{"formula": "AgHg₂AlTe₄", "sg": "I4̄2m, No. 121", "xc": "HSE06", "theoretical largest gap near EF [eV]": 0.889, "theoretical energy gap between occupied and unoccupied states [eV]": 0.889}
{"formula": "Mg₃ZnO₄", "sg": "P4̄3m, No. 215", "case": "Ga incorporated on the Zn sublattice (Ga_Zn), 1 in 4", "xc": "LDA+U", "theoretical largest gap near EF [eV]": 2.550, "theoretical energy gap between occupied and unoccupied states [eV]": 0.000}
{"formula": "chalcopyrite CuBS₂", "case": "Hg incorporated on the B sublattice (Hg_B), 1 in 10", "xc": "r²SCAN+rVV10", "theoretical largest gap near EF [eV]": 2.126, "theoretical energy gap between occupied and unoccupied states [eV]": 0.000, "observed": "CuBS2 (I-42d): optical gap 3.61 eV (at an unstated temperature, by diffuse reflectance, on a powder)"}
{"formula": "FrOsF₆", "sg": "R3̄, No. 148", "case": "neutral interstitial Li atom (Liᵢ), 24-atom cell", "xc": "r2SCAN", "theoretical largest gap near EF [eV]": 2.035, "theoretical energy gap between occupied and unoccupied states [eV]": 0.000}